With PBE, we obtain for the (001) surface of Hf2Pd (I4/mmm, #139) a specific surface energy of 1.59 J/m^2.

Calculations on H6Mg2Os (Fm-3m, #225) with r²SCAN yield a V/N of 8.2 Å³/atom.

Calculations on Li6PoO2 (Fd-3m) with r²SCAN yield a ΔEf of -1.64 eV/atom.

Calculations on as-grown Ge:Al (Al concentration 10^20 cm⁻³, growth at 850 °C) with VASP (PBEsol) (remark: in holes, at the solubility limit) yield a log10 of the doping limit in cm⁻³ of 20.77.

Calculations on the (112) surface of ZrGa (I41/amd) with r²SCAN yield a work function Φ of 4.31 eV.

With r²SCAN, we obtain for TlMgP3O9 (P-6c2) a ΔEf of -2.38 eV/atom.

With r2SCAN+rVV10, we obtain for BiCuW2O8 (P-1) a V/N of 13.1 Å³/atom. In the lab, BiCuW2O8 (P1) shows a volume of 13.12 Å³/atom (diffraction).

Calculations on KLuO2 (R-3m) with G0W0 from r2SCAN yield a theoretical difference between the direct and fundamental G0W0 band gaps without excitonic effects of 0.00 eV.

With PBE, we obtain for the Al Σ5(310) grain boundary co-doped with Co and Y a boundary energy σGB of -0.875 J/m^2, a grain boundary segregation energy of -1.07 eV per solute, a segregation energy ΔE_seg for the least favourably bound solute atom of -0.738 eV and an eGB of 1.42 angstrom.

Calculations on Ba2CdAs2 (Ibam) with HSE06 yield a theoretical energy gap of 1.26 eV.

Calculations on beta-manganese dioxide (P42/mnm, #136) with r2SCAN+U yield a V/N of 9.2 Å³/atom. When MnO2 (P42/mnm) is measured, the volume is 9.30 Å³/atom (diffraction).

Calculations on tetragonal pentatungsten trisilicide with r²SCAN yield a density of 14.58 g/cm3, a ΔE vs. competing phases of 20 meV per atom, a cohesive energy (E_coh) of 6.89 eV/atom and an electronic density of states at the Fermi level N(EF) of 0.46 per eV per atom. As measured, W5Si3 (I4/mcm) has a density of 14.4 g/cm³ (298 K).